DFT results

## Au4InBi (P-6m2), at 8 GPa
rSCAN results
volume per atom: 19.4 Å^3/atom

## SnPdAg2 (P3m1)
DFT-LDA results
remark: doubtful
⟨vF⟩: 8.170 10⁵ m/s

## Zr6CN3 (R3)
PET-MAD-S 1.6 (machine-learned potential) results
volume per atom: 14.7 Å^3/atom

## Zn2Fe4Rb2O7 (P4_2/mnm)
PBE+U results
E_form: -1.53 eV atom⁻¹

## rhombohedral BiFeO3 (R3c), at 5 GPa
DFT (PBE) results
lattice constant a: 5.574 Å
cell length c: 13.66 Å
ρ: 8.480 g cm⁻³
mean nearest-neighbour distance: 2.028 Å
shortest O–X distance (X in the first shell): 1.955 Å
first-shell O bond distance (max.): 2.435 Å
expt.: BiFeO3 (R3c) at ambient pressure: a = 5.582, c = 13.875 Å (ceramic, phase in multiphase sample milled 5 h and sintered at 850 °C, XRD Rietveld refinement), density 8.4 g/cm³

## Na5FBr4 (I4/mmm)
SevenNet-0 (machine-learned potential) results
compression modulus: 23 GPa

## matlockite-type PbFBr
DFT (PBEsol) results
volume per atom: 21.6 Å^3/atom
expt.: volume 22.10 Å³/atom (diffraction)

## Ta2LiNaO6 (R3), uniaxial strain ε = -4.5% along [11-20]
DFT (r2SCAN) results
theoretical bandgap: 3.77 eV

## Zn2HgMgTe4 (P-4m2), under uniaxial strain of -2.25% in the [100] direction, other dimensions fixed
DFT (PBE) results
mean nearest-neighbour distance: 2.708 Å
shortest Zn–X distance (X in the first shell): 2.664 Å
first-shell Zn bond distance (max.): 2.690 Å

## Sn2InCuAg4 (Pm), (010)-plane biaxial strain: -3%, cell clamped out of plane
DFT (PBEsol) results
remark: doubtful
E(ε) − E(0): 19.84 meV/atom

## Nb4C3 (R3m)
MACE-MPA-0 (machine-learned potential) results
E_form: -0.53 eV atom⁻¹

## SnPb7S4Se4 (Cmmm), ε_biax = -0.5% in the (100) plane
DFT (PBEsol) results
theoretical bandgap: 0.00 eV

## Ga5Sb4As (I-4m2)
AM05 results
volume per atom: 28.0 Å^3/atom

## Cu2Al3 (P-3m1)
BLYP results
remark: doubtful: it includes the strain energy of another functional's geometry
E_form: -0.15 eV atom⁻¹

## 51R-silicon carbide, ε_biax = +0.5% in the (0001) plane
DFT (PBEsol) results
volume per atom: 10.4 Å^3/atom
expt.: unstrained SiC (51-layer polytype, R3m): volume 10.34 Å³/atom (diffraction)

## sodium tellurate (Fddd)
SevenNet-l3i5 (machine-learned potential) results
G_VRH: 12.82 GPa
aggregate Young's modulus Y (VRH): 33.46 GPa
ν (Hill average): 0.305
polycrystalline longitudinal sound velocity: 3.619 km/s
speed of sound (shear waves, polycrystal): 1.918 km/s
θD^el: 252.4 K